Simulation summary

Crystal & Space group & System & expt. & Method & Remark & Calculated band gap [eV] \\
\hline
TiOsTe & F$\bar{4}$3m & - & - & GW (G₀W₀@PBE) & - & 0.67 \\
ordered Hf$_{0.75}$Zr$_{0.25}$O$_{2}$ & Amm2 & - & - & PBE & - & 4.40 \\
weberite-type Y$_{3}$TaO$_{7}$ & C222$_{1}$ & uniaxial ε_[010] = +2%, ε$_{⊥}$ = 0 & - & HSE06@PBE & - & 5.43 \\
ordered Mg$_{0.75}$Zn$_{0.25}$O & Pm$\bar{3}$m & - & - & PBE0 & - & 4.88 \\
Ta$_{5}$V$_{3}$N$_{8}$ & Fmm2 & shear strain of +2.25% between the [001] and [100] directions & - & PBE & - & 0.00 \\
LiHTaNbO$_{6}$ & R3 & - & - & PBEsol & - & 2.88 \\
MoCrO6 & Amm2 & -1.5% biaxial strain in the (001) plane & - & r²SCAN & - & 1.88 \\
ordered Cd$_{0.25}$Zn$_{0.75}$O & P3m1 & - & Cd0.25Zn0.75O (alloy, P63mc): band gap = 2.46 eV (film, near-band-edge luminescence) & PBEsol & doubtful: the gap is so narrow that the bands may be crossed or inverted & 0.10 \\
Ta$_{2}$O$_{5}$ & I4/mmm & pressure: 2.5 GPa & Ta2O5 (phase not stated) at ambient pressure: band gap = 4.2 eV (300 K) & PBE & - & 1.79 \\
SnTe$_{2}$ & Fd$\bar{3}$m & - & - & LAK & - & 0.00 \\
Hf2ZrTiO8 & P2 & +1.6% uniaxial strain along [001] & - & HSE06 & - & 4.55 \\
WN & P6$_{3}$/mmc & +2.25% axial strain in the [1$\bar{1}$00] direction & - & PBE & - & 0.00 \\
ordered In$_{0.625}$Ga$_{0.375}$Se & P3m1 & shear strain of +1.2% between the [0001] and [1$\bar{1}$00] directions & - & HSE06@PBE & - & 1.01 \\
ordered Ge$_{1.5}$Si$_{1.5}$N$_{4}$ & P$\bar{6}$ & - & - & PBE0 & - & 5.42 \\
SnWO5 & Pm & +0.5% biaxial strain in the (001) plane & - & PBE0@PBE & - & 2.76 \\
MgSiP$_{2}$O$_{8}$ & Amm2 & - & - & HSE06@PBE & - & 5.60 \\